Compound & Space group & Case & Functional & Result & measured \\
\hline
intermetallic Au2In & P6_3/mmc, No. 194 & - & PBEsol & lattice constant a 4.740 Å; lattice constant c 5.716 Å; density 15.19 g/cm³; mean distance to the nearest neighbour 2.777 Å & - \\
intermetallic RuNi2AgAl4 & R-3m, No. 166 & under biaxial strain of +2.4% in the (0001) plane & PBE & lattice constant a 4.326 Å; lattice constant c 20.70 Å; density 6.450 g/cm³; mean distance to the nearest neighbour 2.511 Å; shortest distance from Al to its first shell of neighbours 2.466 Å; longest distance from Al to its first shell of neighbours 3.115 Å & - \\
YInGaN3 (yttrium indium gallium nitride) & C2/m, No. 12 & - & PBEsol & lattice constant a 14.18 Å; lattice constant b 3.313 Å; lattice constant c 6.487 Å; density 7.093 g/cm³; mean distance to the nearest neighbour 2.184 Å; β of the conventional cell 104.1 ° & - \\
intermetallic HfZn2Ga & P4/mmm, No. 123 & - & PBEsol & lattice constant a 3.936 Å; lattice constant c 4.059 Å; density 10.01 g/cm³; mean distance to the nearest neighbour 2.783 Å & - \\
Ni3O6S & R3, No. 146 & FM & PBE & lattice constant a 4.951 Å; lattice constant c 13.45 Å; density 5.307 g/cm³; mean distance to the nearest neighbour 1.806 Å & - \\
Ga4Al2P5As & Cm & +2% biaxial strain in the (001) plane & PBEsol & lattice constant a 14.68 Å; lattice constant b 3.945 Å; lattice constant c 9.111 Å; density 3.687 g/cm³; mean distance to the nearest neighbour 2.375 Å; shortest distance from Al to its first shell of neighbours 2.372 Å & - \\
Ca2FFeO3 & P4/nmm, No. 129 & - & PBE+U & lattice constant a 3.841 Å; lattice constant c 12.35 Å & - \\
AlGaInO6Sc & R3, No. 146 & - & PBE & lattice constant a 5.217 Å; lattice constant c 13.75 Å; density 5.420 g/cm³; mean distance to the nearest neighbour 1.965 Å; shortest distance from Sc to its first shell of neighbours 2.083 Å; longest distance from Sc to its first shell of neighbours 2.187 Å & - \\
BaSnNb2O6 (barium tin niobium oxide) & P4/mmm, No. 123 & under biaxial strain of -3% in the (001) plane & PBEsol & lattice constant a 3.933 Å; lattice constant c 8.253 Å; density 6.997 g/cm³; mean distance to the nearest neighbour 2.149 Å; shortest distance from Sn to its first shell of neighbours 2.781 Å; longest distance from Sn to its first shell of neighbours 2.836 Å & - \\
antiperovskite CGaMn3 & - & NSP calculation & PBEsol & lattice constant a 3.736 Å; density 7.852 g/cm³; mean distance to the nearest neighbour 2.023 Å & CGaMn3 (Pm-3m): a = 3.894 Å (295 K) \\
Ba2LaRuO6 (barium lanthanum ruthenium oxide) & R-3, No. 148 & - & PBE & lattice constant a 6.127 Å; lattice constant c 14.81 Å; density 6.319 g/cm³; mean distance to the nearest neighbour 2.185 Å; shortest distance from O to its first shell of neighbours 1.979 Å; longest distance from O to its first shell of neighbours 1.979 Å & - \\
wurtzite Si0.5Ge0.5 & - & - & r2SCAN & lattice constant a 3.904 Å; lattice constant c 6.453 Å; density 3.928 g/cm³; mean distance to the nearest neighbour 2.396 Å & - \\
GeN6Si2Zn3 & P31m, No. 157 & +1.6% uniaxial deformation along [11-20] & PBE & lattice constant a 5.403 Å; lattice constant c 5.284 Å; density 5.031 g/cm³; mean distance to the nearest neighbour 1.814 Å; shortest distance from Ge to its first shell of neighbours 1.786 Å; longest distance from Ge to its first shell of neighbours 1.786 Å & - \\
Sc3Ga2AlN6 (scandium gallium aluminum nitride) & P3m1, No. 156 & under biaxial strain of -1.5% in the (0001) plane & PBE & lattice constant a 3.308 Å; lattice constant c 16.20 Å; density 4.166 g/cm³; mean distance to the nearest neighbour 1.988 Å; shortest distance from N to its first shell of neighbours 1.912 Å; longest distance from N to its first shell of neighbours 2.152 Å & - \\
Sb2Se3V3 & P-62m, No. 189 & - & PBEsol & lattice constant a 7.171 Å; lattice constant c 3.495 Å; density 6.756 g/cm³; mean distance to the nearest neighbour 2.555 Å; shortest distance from Se to its first shell of neighbours 2.466 Å; longest distance from Se to its first shell of neighbours 2.488 Å & - \\
boron nitride (BN) & P-6m2, No. 187 & - & rev-vdW-DF2 & lattice constant a 2.511 Å; lattice constant c 6.477 Å; density 2.331 g/cm³; mean distance to the nearest neighbour 1.449 Å; shortest distance from N to its first shell of neighbours 1.449 Å; longest distance from N to its first shell of neighbours 1.449 Å & a = 2.504, c = 6.661 Å (α, hexagonal); BN (zincblende, F-43m): density 3.49 g/cm³ (ceramic, sintered compact) \\
ordered Sn0.5Si0.5O2 & C2, No. 5 & - & PBE & lattice constant a 9.139 Å; lattice constant b 5.270 Å; lattice constant c 9.180 Å; density 3.168 g/cm³; mean distance to the nearest neighbour 1.768 Å; β of the conventional cell 91.69 ° & - \\
ordered Al0.5Ga0.5F3 & R-3, No. 148 & under biaxial strain of +2.25% in the (0001) plane & PBE & lattice constant a 5.181 Å; lattice constant c 12.83 Å; density 3.518 g/cm³; mean distance to the nearest neighbour 1.841 Å; shortest distance from Al to its first shell of neighbours 1.830 Å; longest distance from Al to its first shell of neighbours 1.830 Å & - \\
D022 TaAl3 & I4/mmm & at 16 GPa & PBEsol & lattice constant a 3.709 Å; lattice constant c 8.224 Å; density 7.688 g/cm³; mean distance to the nearest neighbour 2.623 Å; shortest distance from Ta to its first shell of neighbours 2.623 Å; longest distance from Ta to its first shell of neighbours 2.769 Å & TaAl3 (D022, I4/mmm) at ambient pressure: a = 3.839, c = 8.535 Å; TaAl3 (I4/mmm) at ambient pressure: density 7.02 g/cm³ (298 K) \\
InCuO (indium copper oxide) & Aem2, No. 39 & -3% uniaxial deformation along [100] & PBE & lattice constant a 10.26 Å; lattice constant b 6.629 Å; lattice constant c 6.280 Å; density 6.047 g/cm³; mean distance to the nearest neighbour 2.015 Å; shortest distance from In to its first shell of neighbours 2.154 Å & - \\
Hf2S3Se3Ti & P3m1, No. 156 & under biaxial strain of +2.4% in the (0001) plane & PBE+D3(BJ) & lattice constant a 3.678 Å; lattice constant c 17.33 Å; density 6.038 g/cm³; mean distance to the nearest neighbour 2.558 Å; shortest distance from Ti to its first shell of neighbours 2.452 Å; longest distance from Ti to its first shell of neighbours 2.617 Å & - \\
Ta2Nb3N5 & P-6m2 & +2.4% biaxial strain in the (0001) plane & PBEsol & lattice constant a 3.001 Å; lattice constant c 14.20 Å; density 10.66 g/cm³; mean distance to the nearest neighbour 2.237 Å; shortest distance from Ta to its first shell of neighbours 2.234 Å; longest distance from Ta to its first shell of neighbours 2.243 Å & - \\
MgCd3Zn3Se7 (magnesium cadmium zinc selenide) & R3m, No. 160 & under biaxial strain of +1.5% in the (0001) plane & PBEsol & lattice constant a 4.204 Å; lattice constant c 70.85 Å; density 5.101 g/cm³; mean distance to the nearest neighbour 2.514 Å; shortest distance from Cd to its first shell of neighbours 2.612 Å; longest distance from Cd to its first shell of neighbours 2.634 Å & - \\
ordered Hf0.6Ti0.4N & R-3m, No. 166 & - & PBE & lattice constant a 3.148 Å; lattice constant c 38.09 Å; density 10.68 g/cm³; mean distance to the nearest neighbour 2.204 Å; shortest distance from Ti to its first shell of neighbours 2.179 Å; longest distance from Ti to its first shell of neighbours 2.198 Å & - \\
Bi3BrSe4 & C2/m, No. 12 & -0.8% uniaxial deformation along [010] & PBEsol & lattice constant a 20.52 Å; lattice constant b 4.025 Å; lattice constant c 11.97 Å; density 7.596 g/cm³; mean distance to the nearest neighbour 2.814 Å; shortest distance from Se to its first shell of neighbours 2.723 Å & - \\
SnSiGe2 & P3m1 & - & PBE & lattice constant a 4.177 Å; lattice constant c 20.52 Å; density 4.693 g/cm³; mean distance to the nearest neighbour 2.505 Å; shortest distance from Si to its first shell of neighbours 2.421 Å; longest distance from Si to its first shell of neighbours 2.522 Å & - \\
2H-CuGaO2 & P63/mmc & +0.8% biaxial strain in the (0001) plane & PBE & lattice constant a 3.046 Å; lattice constant c 11.53 Å; density 5.925 g/cm³; mean distance to the nearest neighbour 1.911 Å; shortest distance from Ga to its first shell of neighbours 2.028 Å; longest distance from Ga to its first shell of neighbours 2.028 Å & unstrained CuGaO2 (R-3m): density 6.034 g/cm³ (X-ray) \\
Ta2NbC3 (tantalum niobium carbide) & C2/m, No. 12 & - & PBE & lattice constant a 16.46 Å; lattice constant b 3.164 Å; lattice constant c 5.484 Å; density 12.11 g/cm³; mean distance to the nearest neighbour 2.232 Å; β of the conventional cell 109.5 ° & - \\
CuNi4FeS8 (copper nickel iron sulfide) & F-43m, No. 216 & - & PBEsol & lattice constant a 9.330 Å; density 4.994 g/cm³; mean distance to the nearest neighbour 2.181 Å; shortest distance from Ni to its first shell of neighbours 2.242 Å; longest distance from Ni to its first shell of neighbours 2.271 Å & - \\
intermetallic LaIr3 & R-3m, No. 166 & under biaxial strain of +0.8% in the (0001) plane & PBEsol & lattice constant a 5.388 Å; lattice constant c 26.22 Å; density 16.22 g/cm³; mean distance to the nearest neighbour 2.737 Å; shortest distance from Ir to its first shell of neighbours 2.595 Å; longest distance from Ir to its first shell of neighbours 2.735 Å & unstrained LaIr3 (rhombohedral PuNi3 type, R-3m): a = 5.32, c = 26.34 Å (hexagonal setting, diffraction) \\
ordered Sn0.5Ge0.25Si0.25O2 & P3, No. 143 & - & PBEsol & lattice constant a 5.358 Å; lattice constant c 9.575 Å; density 3.252 g/cm³; mean distance to the nearest neighbour 1.723 Å & - \\
HfCoSi2 (hafnium cobalt silicide) & Pmmm, No. 47 & - & PBEsol & lattice constant a 3.746 Å; lattice constant b 3.770 Å; lattice constant c 3.864 Å; density 8.935 g/cm³; mean distance to the nearest neighbour 2.657 Å & - \\